{"compound": "SnZn₃O₄", "space_group": "P4/mmm, No. 123", "method": "r2SCAN meta-GGA", "N(E) within ~0.2 eV of E_F [states/eV per atom]": 0.084}
{"compound": "Ge6SeTe5", "space_group": "Cm", "system": "+2% biaxial strain in the (001) plane", "method": "r2SCAN meta-GGA", "directionally averaged hole effective mass (harmonic mean) [mₑ]": 0.232, "E_strain [meV per atom]": 3.286, "average in-plane stress (tensile positive) [GPa]": 1.016}
{"compound": "ilmenite-type SnMnO₃", "system": "under an applied pressure of 5 GPa", "method": "DFT (PBEsol)", "largest atomic spin magnetic moment [Bohr magnetons]": 3.959}
{"compound": "Fe2Co3Pt3", "space_group": "Pmmm", "method": "DFT (PBE)", "magnetic moment [Bohr magnetons per atom]": 1.52}
{"compound": "WMoN2", "space_group": "Pmm2", "method": "PET-OMAD-S (machine-learned potential)", "shear modulus (VRH average) [GPa]": 117.5, "isotropic Young's modulus in the Voigt–Reuss–Hill (VRH) scheme [GPa]": 316.3, "isotropic Poisson ratio (VRH)": 0.346, "longitudinal acoustic velocity (polycrystalline average) [km/s]": 6.246, "transverse sound velocity v_t of the polycrystalline aggregate [km/s]": 3.032, "Θ_D (elastic) [K]": 470.9}
{"compound": "hexagonal CrSi₂", "method": "DFT (PBEsol)", "unit-cell parameter a [Å]": 4.376, "length of lattice vector c [Å]": 6.327, "mass density [g/cc]": 5.136, "avg. NN distance r_NN [Å]": 2.458, "experiment": "a = 4.42 Å (γ hP9), density = 4910 kg/m³, or 4.91 g/cm³ (C40)"}
{"compound": "I-AuBr", "space_group": "I4₁/amd, No. 141", "system": "[001]–[100] shear strain: +3.6%", "method": "r2SCAN+D3(BJ)", "electron band mass [mₑ]": 0.20}
{"compound": "MgCoO₂", "space_group": "Cm, No. 8", "method": "DFT (PBE)", "magnetic moment [Bohr magnetons per atom]": 0.00}
{"compound": "α′-Ag3In", "space_group": "Pm-3m", "method": "PBE+D3(BJ)", "average Fermi velocity [10⁵ m/s]": 12.24}
{"compound": "BaPbSn₂O₆", "space_group": "I4mm, No. 107", "method": "revTPSS", "remark": "doubtful", "directionally averaged hole effective mass (harmonic mean) [mₑ]": 1.197}
{"compound": "GePb₃C₃Sn", "space_group": "Pm, No. 6", "method": "PET-MAD-S 1.6 (machine-learned potential)", "bulk elastic modulus [GPa]": 69}
{"compound": "ScPb₂NbO₆", "space_group": "Amm2, No. 38", "system": "biaxial ε_∥ = -1%, (001) plane", "method": "DFT (PBEsol)", "remark": "doubtful", "electron band mass [mₑ]": 0.99}
{"compound": "BiSbSe₂Te", "space_group": "R3m, No. 160", "system": "biaxial ε_∥ = +2.4%, (0001) plane", "method": "DFT-LDA", "remark": "without LO-TO splitting", "maximum zone-center phonon frequency (no LO-TO splitting) [cm⁻¹]": 172, "experiment": "unstrained BiSbSe2Te (R3m): highest zone-centre phonon = 186.6 cm⁻¹ (5 K, polarised Raman scattering)"}
{"compound": "cubic perovskite CsCaF₃", "space_group": "Pm3̄m, No. 221", "system": "biaxial ε_∥ = +3%, (001) plane", "method": "DFT (PBE)", "mass density [g/cc]": 3.793, "avg. NN distance r_NN [Å]": 2.501, "minimum distance from F to its nearest neighbors [Å]": 2.259, "d_max from F to its first coordination shell [Å]": 2.360, "lattice strain perpendicular to the (001) planes [%]": -1.434}
{"compound": "MoFeNi2", "space_group": "Pmmm", "system": "+3% biaxial strain in the (001) plane", "method": "DFT-LDA", "N(E) within ~0.4 eV of E_F [states/eV per atom]": 1.075, "largest atomic spin magnetic moment [Bohr magnetons]": 2.047}
{"compound": "W₂Rh₂C", "space_group": "R3̄m, No. 166", "system": "biaxial ε_∥ = -2.25%, (0001) plane", "method": "DFT (PBEsol)", "N(E) within ~0.2 eV of E_F [states/eV per atom]": 0.677, "E_strain [meV per atom]": 22.02, "average in-plane stress (tensile positive) [GPa]": -13.24}
{"compound": "WCo3PtNi3", "space_group": "P-4m2", "method": "WC", "N(E) within ~0.2 eV of E_F [states/eV per atom]": 1.065, "spin polarisation in the vicinity of the Fermi level [%]": -41.23, "largest atomic spin magnetic moment [Bohr magnetons]": 0.924}
{"compound": "3C-SiC", "space_group": "F4̄3m, No. 216", "method": "PBE0", "theoretical bandgap energy [eV]": 2.97, "experiment": "band gap = 2.39 eV (cubic, 300 K)"}
{"compound": "IrPt3Si4", "space_group": "Pm", "method": "DFT-LDA", "remark": "doubtful: it includes the strain energy of another functional's geometry", "formation energy per atom [eV per atom]": -0.76}
{"compound": "Ti3Nb3Al2C4", "space_group": "P3m1", "system": "-1% uniaxial strain along [11-20]", "method": "DFT (PBEsol)", "unit-cell parameter a [Å]": 3.071, "length of lattice vector c [Å]": 18.70, "mass density [g/cc]": 5.734, "avg. NN distance r_NN [Å]": 2.246, "minimum distance from C to its nearest neighbors [Å]": 2.061, "d_max from C to its first coordination shell [Å]": 2.202}
{"compound": "ordered RuGe₀.₂₅Si₀.₇₅", "space_group": "R3, No. 146", "method": "PET-OMat-S (machine-learned potential)", "bulk elastic modulus [GPa]": 187}
{"compound": "ordered Mg₀.₂₅Cd₀.₂₅Zn₀.₅S", "space_group": "Amm2, No. 38", "system": "biaxial ε_∥ = +1.2%, (010) plane", "method": "PET-OMat-S (machine-learned potential)", "E_strain [meV per atom]": 2.252, "average in-plane stress (tensile positive) [GPa]": 1.335}
{"compound": "BaAl2TiO6", "space_group": "R32", "method": "PBE+U", "theoretical bandgap energy [eV]": 1.50}
{"compound": "HfSSe", "system": "two-dimensional (2D) nanosheet", "method": "r2SCAN meta-GGA", "remark": "doubtful", "valence band maximum below the vacuum level [eV]": 6.15}